PET-OMat-S (machine-learned potential) gives Hg3S2Te in P3m1 a stiffness matrix element C44 of 9.91 GPa, a ν_VRH of 0.362, an aggregate compressional wave velocity V_P of 2.807 km s⁻¹, a transverse wave speed c_T in a polycrystalline solid of 1.305 km s⁻¹ and a θ_D^el of 140.5 K.
PBE predicts that MoN in P63/mmc (-1% biaxial strain in the (0001) plane) has a volume of 9.9 A^3/atom. Experiment gives unstrained MoN (P63mc) a volume of 10.01 Å³/atom (diffraction).
GW (G₀W₀@LDA) predicts that zinc-blende GaP has a theoretical smallest direct gap of 2.321 eV. Experiment gives GaP (F-43m) a smallest direct gap of 2.77 eV (E0 transition).
PBEsol predicts that LiNbO3 in Pna21 (+1.2% biaxial strain in the (001) plane) has a longest Li–neighbour distance in the first coordination sphere of 2.588 Å and an out-of-plane strain normal to (001) of -0.664 %.
PBEsol predicts that In2O3 in Pbcn has a compression modulus of 174 GPa. Experimentally, In2O3 (Ia-3) has a bulk modulus of 184 GPa (powder, synchrotron XRD in diamond anvil cell at room temperature).
LDA gives NiAs-type FeTe (-0.5% axial strain in the [0001] direction) (remark: doubtful) a ΔE vs. the undeformed cell of 0.144 meV atom⁻¹ and an axial stress under uniaxial loading (tensile positive) of -0.766 GPa.
PET-MAD-S 1.6 (machine-learned potential) gives TiO2 in P42/nmc (at a pressure of 8 GPa) (remark: without LO-TO splitting) a maximum zone-center phonon frequency (no LO-TO splitting) of 708 cm⁻¹. As measured, TiO2 (rutile, P42/mnm) at ambient pressure has a highest zone-centre phonon of 826 cm⁻¹ (Raman).
optB88-vdW predicts that TaMo2ReS8 in Imm2 has a volume of 18.4 A^3/atom.
PET-OMat-S (machine-learned potential) predicts that Cd3HgZn2S6 in Cm has a volume of 24.2 A^3/atom.
revPBE predicts that Pt3PdGe2Si2 in Pm (remark: doubtful: it includes the strain energy of another functional's geometry) has a formation energy per atom of -0.51 eV per atom.
PBE gives LiC in Immm (+2% biaxial strain in the (001) plane, other dimensions held) an average nearest-neighbor distance ⟨d_NN⟩ of 1.747 Å, a shortest C nearest-neighbour distance of 1.260 Å and a longest C–neighbour distance in the first coordination sphere of 1.260 Å.
PBE gives Cs3LuF3Br3 in R3m (at a pressure of 1 GPa) a volume of 31.7 A^3/atom.
HSE06@PBE gives NaInPI in R3m a theoretical smallest direct gap of 1.886 eV.
rev-vdW-DF2 gives WSe3 in P4/nmm a volume of 34.5 A^3/atom.
LDA gives Al2TaCo3 in Cm (remark: doubtful: it includes the strain energy of another functional's geometry) a formation energy per atom of -0.29 eV per atom.
HSE06 predicts that a 2D sheet of Sn2Ge2P2IBr (in-plane strain: +1.5%, biaxial) has a theoretical smallest direct gap of 1.492 eV.
PBE+U gives CdCoGaO4 in Pnma a formation energy per atom of -1.61 eV per atom.
PBE predicts that AuCuIn8 in C222 (-1.5% equibiaxial strain in (001)) (remark: doubtful) has a N(E) within ~0.2 eV of E_F of 0.364 states/eV per atom.
PBEsol predicts that gamma-Si3N4 in Fd-3m (-2.4% equibiaxial strain in (001)) has a ΔE vs. the undeformed cell of 18.97 meV atom⁻¹ and an average in-plane stress (tensile positive) of -15.69 GPa.
r2SCAN predicts that ordered LiCl0.75Br0.25 in C2/m (+2.4% equibiaxial strain in (010)) has a theoretical smallest direct gap of 6.235 eV.
RPBE gives ZrGeO4 in Pmn21 an effective mass of electrons of 0.38 m_0.
PBE gives La6PdNi12Ag4 in Im-3m a volume of 18.0 A^3/atom.
LDA predicts that 2H-GaSb has a compression modulus of 53 GPa. When GaSb (F-43m) is measured, the bulk modulus is 56.14 GPa (298 K, isothermal).
SevenNet-l3i5+D3(BJ) (machine-learned potential) gives Al2SbPO8 in P222 a formation energy per atom of -1.93 eV per atom.
PBEsol+U predicts that CdGeTi2O6 in R3 has a directionally averaged hole effective mass (harmonic mean) of 2.800 m_0.
PBE gives breithauptite (NiSb) in P63/mmc (+1.5% equibiaxial strain in (0001)) a volume of 17.9 A^3/atom. As measured, unstrained NiSb (P63/mmc) has a volume of 17.28 Å³/atom (diffraction).
MACE-MPA-0 (machine-learned potential) gives V2Re3CoGa2 in R3m a lowest ω_opt(Γ) (< 0 if imaginary) of 87.01 cm⁻¹.
PBEsol gives Cr4Sn2CN in P-3m1 a volume of 12.4 A^3/atom.
PBEsol gives MgZnHgTe3 in Imm2 (+2% equibiaxial strain in (001), other strain components zero) an effective mass of electrons of 0.06 m_0.
GW (G₀W₀@PBEsol) gives 2H-SiC in P63mc (-1.5% equibiaxial strain in (10-10)) a theoretical electronic band gap of 3.09 eV. When unstrained SiC (2H, P63mc) is measured, the band gap is 3.2 eV.
vdW-DF-cx gives Ta2MoS8 in Cmmm a N(E) within ~0.4 eV of E_F of 0.529 states/eV per atom.
PBE gives Ge3Si11 in Imm2 (-1.5% uniaxial strain along [100]) a theoretical electronic band gap of 0.39 eV.